Simulation summary

## TiTa4MoAs6 [P-6m2, hexagonal]
DFT-r2SCAN results
formation energy per atom: -0.61 eV atom⁻¹

## Ta9MnFe10Sb10 [Pmm2, orthorhombic]
DFT-r2SCAN results
calculated band gap Eg: 0.00 eV

## Ni3Sn(0001) slab [P63/mmc, hexagonal], treated as non-magnetic
DFT-r2SCAN results
WF: 4.78 eV

## HoTaO3 [Ima2, orthorhombic]
DFT-HSE06 results
remark: 4f levels left out
calculated lowest direct bandgap: 2.51 eV

## Mn2GeO6 [C2/m]
DFT-HSE06 results
calculated band gap Eg: 3.71 eV

## RbMn4O8 [Cm, monoclinic]
r2SCANh results
calculated lowest direct bandgap: 1.83 eV
ρ: 5.10 g/cm3
formation energy with respect to competing phases: 0 meV/atom

## K6(XeO6)(O2) [P-1]
DFT-r2SCAN results
net magnetization: 0.00 μB per atom

## WIrPt [Imm2, orthorhombic]
DFT-r2SCAN results
modulus of elasticity in shear: 170 GPa
Young's modulus (Y): 436 GPa

## Mn2FeAg2 [P4/nmm, tetragonal]
DFT-r2SCAN results
formation energy per atom: 0.07 eV atom⁻¹

## RbK2TbV2O8 [P-3m1]
r2SCAN+rVV10 results
atomic volume: 16.4 A^3/atom
observed: volume = 17.04 Å³/atom (diffraction)

## CuSi4O8N2Cl [P21/m, monoclinic]
r2SCAN+rVV10 results
formation energy per atom: -2.30 eV atom⁻¹

## Eu2AgInAs2H2 [P-4m2, tetragonal]
DFT-r2SCAN results
ρ: 7.41 g/cm3
formation energy with respect to competing phases: 37 meV/atom
E_coh: 3.20 eV atom⁻¹

## Sr2SbI [R-3m, rhombohedral]
r2SCAN+rVV10 results
K0: 26 GPa

## NaAg3Sc4S8 [R-3m], temperature: 300
self-consistent phonons (a learned potential corrected by r2SCAN, on DFT's structure as the potential relaxed it when warm) results
minimum static SCPH frequency in the supercell at 300 K with a machine-learned potential corrected to r2SCAN: 26 cm⁻¹
lowest static phonon frequency among unit-cell-doubling modes at 300 K from SCPH using an r²SCAN-corrected interatomic potential: 28 cm⁻¹
static ω(Γ) of the lowest optical branch at T = 300 K (SCPH, ML potential corrected to r2SCAN): 33 cm⁻¹
static frequency of the softest zone-centre optic mode, when that mode is polar, from SCPH at 300 K using an r²SCAN-corrected interatomic potential: 33 cm⁻¹
SCPH anharmonicity parameter σ at T = 300 K with quantum nuclear motion, using an interatomic potential corrected to the r2SCAN level: 0.32
vibrational contribution to the free energy at 300 K by SCPH with an interatomic potential corrected to the r2SCAN level: -21.5 meV/atom

## ScTi13N16(110) slab [P4/mmm, tetragonal]
DFT-r2SCAN results
surface energy γ: 1.35 J/m2

## MgIn2SnN4 [Pmn21, orthorhombic]
a fit to the RPA's screening (on r2SCAN's bands) results
inverse screening length: 1.31 Å⁻¹

## Ca2Mg2Cu6Zn9 [R-3m, rhombohedral]
DFT-r2SCAN results
formation energy per atom: -0.18 eV atom⁻¹

## Pb2Ti3SnW3O18 [P-1, triclinic]
DFT-r2SCAN results
modulus of elasticity in shear: 58 GPa
Young's modulus (Y): 149 GPa

## barium bromate (Ba(BrO3)2) [C2/c, monoclinic]
DFT-r2SCAN results
atomic volume: 18.2 A^3/atom
observed: volume = 17.99 Å³/atom (diffraction)

## strontium metasilicate (SrSiO3) [Pm-3m, cubic], (211) slab
DFT-r2SCAN results
surface energy γ: 0.52 J/m2

## LiAgCl2 [R-3m, rhombohedral]
DD-RSH-CAM with spin-orbit coupling results
calculated band gap Eg: 5.78 eV

## CuPdSe2Cl [Pnma, orthorhombic]
r2SCAN+rVV10 results
ρ: 6.08 g/cm3
E_coh: 3.51 eV atom⁻¹

## Sc2S3 [Cmc21]
HSEsol results
remark: without LO-TO splitting
highest-frequency Γ mode without LO–TO splitting: 419 cm⁻¹

## La2(SeO3)3 [Cc]
DFT-HSE06 results
calculated lowest direct bandgap: 5.39 eV